crystal, symmetry, experimental value, theory, volume per atom [A^3/atom]
Ca2Zn2SiN4, C2/m, -, r2SCAN, 12.6
BeH2B2O5, C2, -, r2SCAN0, 10.5
TlBa2SbO6, Fm-3m, -, PBE, 15.5
Cl2 Cr1, I4₁/amd, Cl2 Cr1 (Pnnm): volume 22.88 Å³/atom (diffraction), r2SCAN+U, 24.0